According to r2SCAN meta-GGA, BaRhSn (P2$_{1}$3, cubic) has an atomic volume of 30.0 Å^3/atom. At the r2SCAN meta-GGA level, Sr$_{2}$PdZn$_{2}$P$_{3}$ (P6$_{3}$/mmc, hexagonal) shows an atomic volume of 21.1 Å^3/atom. At the r2SCAN meta-GGA level, MgMnCu$_{4}$In$_{2}$ (P4/mmm, tetragonal) shows an atomic volume of 15.2 Å^3/atom. At the r2SCAN meta-GGA level, ZnAlON (Pmc21) shows an atomic volume of 11.0 Å^3/atom. According to r2SCAN+rVV10, C$_{13}$H$_{13}$N$_{3}$OS (P2$_{1}$, monoclinic) has an atomic volume of 9.4 Å^3/atom. According to r2SCAN+rVV10, C10H8N2O7P2Sn3 (P-1) has an atomic volume of 12.2 Å^3/atom. At the r2SCAN meta-GGA level, TlPb$_{2}$InF$_{8}$ (P2/m, monoclinic) shows an atomic volume of 16.8 Å^3/atom. At the r2SCAN+rVV10 level, C₁₀H₈CdClN₃S (#2) shows an atomic volume of 11.5 Å^3/atom. As measured, it has a volume of 12.03 Å³/atom (293 K, diffraction). At the r2SCAN meta-GGA level, SrPdAuSi$_{2}$ (I-4m2, tetragonal) shows an atomic volume of 19.1 Å^3/atom. According to r2SCAN+U+rVV10, vanadium(IV) fluoride (VF$_{4}$) (C2/m, monoclinic) has an atomic volume of 12.2 Å^3/atom. Experimentally, VF4 (P21/c) has a volume of 12.83 Å³/atom (diffraction). At the r2SCAN+rVV10 level, Cs$_{3}$Pr$_{2}$TbTe$_{6}$ (C2/m, monoclinic) shows an atomic volume of 40.8 Å^3/atom. According to r2SCAN meta-GGA, Ca2Rh4CuAs3 (P-4m2) has an atomic volume of 17.4 Å^3/atom. At the r2SCAN meta-GGA level, YZr$_{2}$Cu$_{9}$ (R-3m, rhombohedral) shows an atomic volume of 14.7 Å^3/atom. According to r2SCAN meta-GGA, Ba$_{2}$Au$_{12}$Ga$_{7}$ (P-3, trigonal) has an atomic volume of 20.2 Å^3/atom. At the r2SCAN+rVV10 level, SrAg2PbCl6 (R-3) shows an atomic volume of 28.4 Å^3/atom. According to r2SCAN meta-GGA, Ca$_{2}$Pd$_{2}$Pt$_{6}$P (Amm2, orthorhombic) has an atomic volume of 18.0 Å^3/atom. At the r2SCAN meta-GGA level, VNi$_{5}$Pd$_{2}$ (Pbam, orthorhombic) shows an atomic volume of 11.9 Å^3/atom. At the r2SCAN meta-GGA level, Ca2YPt3 (Cmmm) shows an atomic volume of 21.0 Å^3/atom. According to r2SCAN meta-GGA, HfZrCu$_{3}$ (Cmcm, orthorhombic) has an atomic volume of 15.9 Å^3/atom. At the r2SCAN meta-GGA level, Ba$_{3}$Au$_{8}$Zn$_{3}$ (C2/m, monoclinic) shows an atomic volume of 23.3 Å^3/atom. At the r2SCAN+rVV10 level, C$_{14}$H$_{13}$Cl$_{2}$NO$_{2}$S (P-1, triclinic) shows an atomic volume of 10.4 Å^3/atom. According to r2SCAN meta-GGA, La4Zn3In (R-3m) has an atomic volume of 27.7 Å^3/atom. According to r2SCAN meta-GGA, Na$_{2}$BaMg(PO$_{4}$)$_{2}$ (P-3m1, trigonal) has an atomic volume of 12.2 Å^3/atom. When Na2BaMg(PO4)2 (P-3) is measured, the volume is 12.17 Å³/atom (diffraction). At the r2SCAN meta-GGA level, WIr$_{2}$Pt (Ama2, orthorhombic) shows an atomic volume of 14.7 Å^3/atom.